Calculated properties

At the PBEsol level, a cadmium-on-aluminum substitution (next to 9 Al and 3 Cu) in trigonal CuAl3 in P-3m1, trigonal (substitution level 1/27) shows an a of 2.805 Å, a lattice constant c of 8.763 Å, an average distance from the dopant site to its 12 nearest neighbors of 2.824 Å and a relative change in mean atomic volume of 1.108 %.
According to PBE, In5AlN6 in R3 has an a of 6.065 Å and a lattice constant c of 16.97 Å.
At the r2SCAN level, tetragonal ordered Hg0.5Cd0.5S0.5Te0.5 in P-4m2, tetragonal shows an a of 4.425 Å and a lattice constant c of 12.38 Å.
According to PBE, Cu substituting for Co in CoPd2Ni in P4/mmm (25% Cu) has an a of 3.839 Å, a lattice constant c of 3.628 Å, an average distance from the dopant site to its 12 nearest neighbors of 2.683 Å and a relative change in mean atomic volume of 0.337 %.
At the r2SCAN level, monoclinic ordered Hf0.2Zr0.4Ti0.4N in Cm, monoclinic shows an a of 10.45 Å, a lattice parameter b of 3.154 Å and a lattice constant c of 7.719 Å.
According to PBE, an aluminum-on-germanium substitution in trigonal magnesium germanium nitride (MgGeN2) in P3m1, trigonal (substitution level 1/9) has an a of 3.231 Å, a lattice constant c of 5.429 Å, a mean nearest-neighbor distance dNN of the dopant site of 1.818 Å and a relative change in mean atomic volume of -0.605 %.
At the LDA level, N substituting for O (next to 2 Ta) in TaNbO5 in Pmn21 (5% N) shows an a of 3.811 Å, a lattice parameter b of 3.890 Å, a lattice constant c of 12.91 Å, an average distance from the dopant site to its 2 nearest neighbors of 1.978 Å and a relative change in mean atomic volume of 0.625 %.
According to PBE+D3(BJ), Ta substituting for Hf in HfTiTe4 in P-3m1 (1 in 4) has an a of 3.760 Å, a lattice constant c of 12.93 Å, an average distance from the dopant site to its 6 nearest neighbors of 2.812 Å and a relative change in mean atomic volume of -1.605 %.
At the PBEsol level, cubic ordered KBr0.75Cl0.25 in Im-3m, cubic shows an a of 7.780 Å, a crystallographic density Dx of 3.044 g/cm3, a ⟨dNN⟩ of 3.369 Å and a mean Br–neighbor distance (8 nearest neighbors) of 3.369 Å.
At the PBEsol level, Sb substituting for Sn in SnSi3C4 in P3m1 (under -1.5% of biaxial strain in the (0001) plane (on the ordered crystal's own axes), 1 in 4) shows an a of 3.147 Å, a lattice constant c of 10.61 Å, an average distance from the dopant site to its 4 nearest neighbors of 2.084 Å and a relative change in mean atomic volume of 0.250 %.
According to LDA, an antimony-on-tellurium substitution (site 1 of 4) in rhombohedral ordered CdS0.2Te0.8 in R3m, rhombohedral (25% Sb-doped) has an a of 4.372 Å, a lattice constant c of 55.90 Å, an average distance from the dopant site to its 4 nearest neighbors of 2.761 Å and a relative change in mean atomic volume of -1.148 %.
According to PBE+D3(BJ), 6R-TaS2 in R3m has an a of 3.315 Å, a lattice constant c of 34.84 Å, a crystallographic density Dx of 7.364 g/cm3, a ⟨dNN⟩ of 2.464 Å and a mean interlayer distance of 5.806 Å. As measured, it has a = 3.335, c = 35.85 Å (6R). As measured, TaS2 (hexagonal) has a density of 6.86 g/cm³ (298 K).
At the PBEsol level, Ga substituting for Al in InAlSb2 in P3m1 (under -1% of biaxial strain in the (0001) plane, 1 in 9) shows an a of 4.425 Å, a lattice constant c of 7.392 Å, an average distance from the dopant site to its 4 nearest neighbors of 2.672 Å and a relative change in mean atomic volume of -0.038 %.
According to PBEsol, C15 CaPd2 in Fd-3m has an a of 7.608 Å. In experiments on it, a = 7.652 Å (powder X-ray diffraction).
At the PBE level, thortveitite-type cadmium pyrovanadate shows an a of 7.154 Å, a lattice parameter b of 9.174 Å and a lattice constant c of 5.053 Å. Experimentally, it has a = 7.088, b = 9.091, c = 4.963 Å (on the paper's own axes).
At the LDA level, tetragonal cesium bifluoride (CsHF2) in I4/mcm, tetragonal shows an a of 5.922 Å, a lattice constant c of 7.514 Å, a crystallographic density Dx of 4.333 g/cm3, a ⟨dNN⟩ of 1.600 Å and a mean Cs–neighbor distance (8 nearest neighbors) of 2.969 Å. Experiment gives it a = 6.14, c = 7.84 Å (α, 313 K) and a density of 3.86 g/cm³ (tetragonal, 298 K).
At the PBEsol level, tetragonal Fe2CoPd in P4/mmm, tetragonal shows an a of 2.693 Å, a lattice constant c of 6.667 Å, a crystallographic density Dx of 9.512 g/cm3, a ⟨dNN⟩ of 2.477 Å and a shortest interatomic distance of 2.420 Å.
According to PBE, monoclinic ordered Sn0.5Si0.5O2 in P21, monoclinic has an a of 5.295 Å, a lattice parameter b of 4.863 Å, a lattice constant c of 7.741 Å, a crystallographic density Dx of 3.512 g/cm3, a ⟨dNN⟩ of 1.745 Å and a conventional unit cell angle β of 90.05 deg.
At the PBE level, As substituting for Si (site 4 of 9) in GeSi9 in R3m (1 in 27) shows an a of 3.888 Å, a lattice constant c of 47.55 Å, an average distance from the dopant site to its 4 nearest neighbors of 2.454 Å and a relative change in mean atomic volume of 0.152 %.
According to PBEsol, I substituting for Br (site 1 of 2) in Li2BrCl in Imma (1 in 8) has an a of 7.497 Å, a lattice parameter b of 10.60 Å, a lattice constant c of 7.488 Å, an average distance from the dopant site to its 6 nearest neighbors of 2.795 Å and a relative change in mean atomic volume of 2.258 %.
According to PBE, cubic Ba2CaMoO6 in Fm-3m, cubic has an a of 8.456 Å, a crystallographic density Dx of 5.567 g/cm3, a ⟨dNN⟩ of 2.183 Å and a shortest interatomic distance of 1.935 Å. When it is measured, a = 8.38 Å (diffraction).
According to PBE+D3(BJ), a germanium-on-gallium substitution (site 4 of 4) in trigonal ordered GaSe0.5S0.5 in P3m1, trigonal (substitution level 1/16) has an a of 3.714 Å, a lattice constant c of 15.59 Å, an average distance from the dopant site to its 4 nearest neighbors of 2.470 Å and a relative change in mean atomic volume of 0.617 %.
At the PBEsol level, orthorhombic Ru5CuAl6 in Cmmm, orthorhombic shows an a of 5.953 Å, a lattice parameter b of 17.70 Å and a lattice constant c of 3.002 Å.
According to PBEsol, an arsenic-on-selenium substitution in rhombohedral ordered ZnSe0.5Te0.5 in R3m, rhombohedral (substitution level 1/7) has an a of 4.118 Å, a lattice constant c of 20.45 Å, an average distance from the dopant site to its 4 nearest neighbors of 2.389 Å and a relative change in mean atomic volume of -0.509 %.